HSE predicts that GaP [R-3m, #166] has a theoretical smallest direct gap of 1.934 eV. Experiment gives GaP (F-43m) a smallest direct gap of 2.9 eV (300 K).

HSE06@PBE gives a 2D sheet of ordered WSe1.5Te0.5 (uniaxial strain of +3% in the sheet plane, transverse to the shortest primitive vector, no Poisson relaxation) a theoretical smallest direct gap of 1.899 eV.

PBE0@PBE gives InAlSb2 [R3m] a theoretical smallest direct gap of 1.706 eV.

HSE06@PBE gives SnGeSi4O12 [C2, #5] ((001)-plane biaxial strain: +2%, cell clamped out of plane) a theoretical smallest direct gap of 5.505 eV.

HSE gives P2Te3 [Pnma, #62] (-1% equibiaxial strain in (100)) a theoretical smallest direct gap of 0.607 eV.

optB88-vdW predicts that cubic perovskite PbZrO3 has a theoretical smallest direct gap of 2.463 eV.

GGA-PBEsol gives zinc-blende CdS [F-43m] (-1.5% uniaxial strain along [001]) a theoretical smallest direct gap of 0.971 eV. In the lab, unstrained CdS (sphalerite, F-43m) shows a band gap of 2.42 eV (298 K).

HSE06@PBE gives orthorhombic ZnGeN2 [Pna21] (-2.4% biaxial strain in the (010) plane) a theoretical smallest direct gap of 3.203 eV. In experiments on unstrained ZnGeN2 (Pna21), the band gap is 3.42 eV (powder).

RPBE+D3(BJ) gives Al3PAs2 [Cmc21, #36] a theoretical smallest direct gap of 2.072 eV.

r²SCAN gives BePtO3 [Cmcm, #63] (external pressure of 4 GPa) a theoretical smallest direct gap of 1.228 eV.

r2SCAN+rVV10 gives Mo4S7Se [Cm] (+0.5% uniaxial strain along [010]) a theoretical smallest direct gap of 1.522 eV.

GGA-PBEsol gives Cd5HgS3Se3 [Cm, #8] (+3% equibiaxial strain in (001)) a theoretical smallest direct gap of 0.346 eV.

GW (G₀W₀@PBE) gives anatase-type SnO2 [I41/amd] a theoretical smallest direct gap of 3.670 eV. Measurements on SnO2 (P42/mnm) find a band gap of 3.5 eV (n-type electrode).

r²SCAN gives ordered Y3Ta0.5Nb0.5O7 [C2/m, #12] (-0.75% equibiaxial strain in (010)) a theoretical smallest direct gap of 3.462 eV.

optB86b-vdW predicts that Hf2SiN4 [I-42d, #122] has a theoretical smallest direct gap of 1.716 eV.

PBE+D3(BJ) predicts that 4H-SiC [P63mc, #186] (uniaxially strained by -3% along [0001], zero transverse strain) has a theoretical smallest direct gap of 3.409 eV. In the lab, unstrained SiC (cubic, F-43m) shows a smallest direct gap of 6.0 eV (300 K).